Simulation summary

[PBEsol] hexagonal MnBaS3 [No. 194], NSP calculation: density of states within about 0.2 eV of the Fermi level = 1.013 states/eV per atom
[LDA] monoclinic Pt3S2Se4 [No. 8]: lattice constant a = 11.32 Å, lattice constant b = 3.679 Å, lattice constant c = 7.901 Å, density = 9.745 g/cm³, mean distance to the nearest neighbour = 2.437 Å, β of the conventional cell = 92.09 °
[Tersoff (force field)] 2H-SiC [P63mc], -1% uniaxial strain along [0001]: lowest optical phonon at the zone centre (negative if imaginary) = 341.5 cm⁻¹
[PBEsol] CrCuSeTe [P3m1]: density of states within about 0.2 eV of the Fermi level = 0.269 states/eV per atom, mean Fermi velocity = 3.369 10⁵ m/s, spin polarisation near the Fermi level = 66.45 %, largest spin moment on one atom = 2.928 μB
[MACE-MPA-0 (machine-learned potential)] L12 Pb3Na: volume = 29.8 Å³ per atom [experiment: volume 29.13 Å³/atom (diffraction)]
[PBEsol] monoclinic ZnMg3S4 [No. 12], (010) plane strained biaxially by +2.4%, remaining dimensions unchanged: hole mass (harmonic mean over directions) = 0.672 m_e, energy relative to the unstrained cell = 11.17 meV/atom, mean in-plane stress, positive in tension = 4.295 GPa
[PET-OMAD-S (machine-learned potential)] hexagonal Pt2LaB [No. 180], (0001)-plane biaxial strain: +1.5%: energy relative to the unstrained cell = 3.974 meV/atom, mean in-plane stress, positive in tension = 2.442 GPa
[PBEsol] B2 cesium bromide, (110)-plane biaxial strain: +1.2%: theoretical smallest direct gap = 4.349 eV [experiment: unstrained CsBr (Pm-3m): band gap 7.3 eV]
[r²SCAN] orthorhombic Au3LaBa2O7 [No. 47]: theoretical band gap = 0.00 eV
[PBE] τ-Al2Ni21B6: theoretical gap between filled and empty bands at the mesh's k-points, which can be wider than the band gap (0 if under 0.1 eV) = 0.00 eV
[optB88-vdW] rhombohedral LaRbF4 [No. 166], (0001)-plane biaxial strain: +1.6%: energy relative to the unstrained cell = 3.230 meV/atom, mean in-plane stress, positive in tension = 1.641 GPa
[PBEsol] MgZnO2 [R-3m], +2% uniaxial strain along [0001]: lattice constant a = 2.989 Å, lattice constant c = 29.93 Å, density = 5.236 g/cm³, mean distance to the nearest neighbour = 2.121 Å, shortest distance from Mg to its first shell of neighbours = 2.105 Å, longest distance from Mg to its first shell of neighbours = 2.121 Å
[PBE] trigonal sulfur [No. 152]: bulk modulus = 15 GPa [experiment: S (Fddd): bulk modulus 7.61 GPa (298 K)]
[PBE] tetragonal AuNa2 [No. 140] (remark: doubtful): density of states within about 0.2 eV of the Fermi level = 0.325 states/eV per atom
[LDA] trigonal Mg3S2Se [No. 164], (11-20) plane strained biaxially by +2%, remaining dimensions unchanged: static dielectric constant = 17.6
[PBE+D3] MgZn2Se3 [Imm2]: formation energy = -0.87 eV per atom